First-principles data

Experiment gives Co (Fm-3m) a volume of 11.13 Å³/atom (diffraction). Calculations on cubic cobalt (Fm-3m) with PBE+rVV10L yield a cell volume per atom of 10.7 Å³ per atom.
With PBE+D3(BJ), we obtain for HfSSe (P3m1) a cell length a of 3.656 Å, a length of lattice vector c of 5.925 Å, a ρ_calc of 7.010 g/cc, a mean NN distance of 2.579 Å, a minimum distance from Hf to its nearest neighbors of 2.534 Å and a maximum first-shell bond length around hafnium of 2.668 Å.
With GGA-PBEsol, we obtain for monoclinic ordered In0.375Al0.625Sb (Cm) (+2% biaxial strain parallel to (010)) a computed bandgap energy of 0.35 eV.
With PET-MAD-S 1.6 (machine-learned potential), we obtain for TaTiGeSi3 (C2) an incompressibility of 147 GPa.
With LDA, we obtain for Al2PSb (R3m) a lowest optical-branch frequency at the BZ center (negative for an imaginary mode) of 71.34 cm-1.
Calculations on hexagonal V4InC3 (P6_3/mmc) with GGA-PBE yield a formation energy of -0.49 eV atom⁻¹.
With r²SCAN, we obtain for TaVSn2S6TeSe (P3m1) (+1.6% biaxial strain in the (0001) plane) a net spin moment of 0.14 Bohr magnetons per atom.
Calculations on monoclinic HfTiMo2Si4 (Pm) with r²SCAN yield a cell length a of 4.924 Å, a lattice constant b of 3.896 Å, a length of lattice vector c of 6.210 Å, a ρ_calc of 7.397 g/cc, a mean NN distance of 2.507 Å and a β angle of the conventional unit cell of 90.73 degrees.
With HSE06, we obtain for a two-dimensional structure of GST124 (+4% uniaxial strain along the shortest lattice vector) (remark: doubtful: the step to a band edge, which was taken from another method's bands, may not hold here) an ionization potential of 4.84 eV.
With PET-OMAD-S (machine-learned potential), we obtain for monoclinic Pb6SSe2Te3 (C2/m) an arithmetic mean of the Voigt and Reuss shear moduli of 21.61 GPa and a VRH-averaged elastic modulus E of 56.01 GPa.
With PET-OMAD-S (machine-learned potential), we obtain for hexagonal IrRhAg6 (P-6m2) a cell volume per atom of 15.9 Å³ per atom.
With HSE06, we obtain for trigonal SrSnCO (P3m1) a computed lowest direct bandgap of 1.372 eV.
With GGA-PBEsol, we obtain for InGaAsSb (Pmm2) (+1.5% biaxial strain in the (001) plane) (remark: without LO-TO splitting) a highest phonon wavenumber at q = 0 (without LO–TO splitting) of 217 cm-1.
With GGA-PBEsol, we obtain for orthorhombic Ca2ZrTiO6 (Amm2) a cell volume per atom of 13.0 Å³ per atom.
Calculations on rhombohedral NaBiSSe (R3m) with PET-OMAD-S+D3(BJ) (machine-learned potential) yield an arithmetic mean of the Voigt and Reuss shear moduli of 25.85 GPa, a VRH-averaged elastic modulus E of 64.20 GPa, an elastic constant C11 of 84.45 GPa, an elastic constant C12 of 24.03 GPa, an elastic constant C13 of 27.24 GPa and an elastic constant C33 of 53.88 GPa.
With PET-MAD-S 1.6 (machine-learned potential), we obtain for monoclinic WZr3Si4 (Pm) an incompressibility of 158 GPa.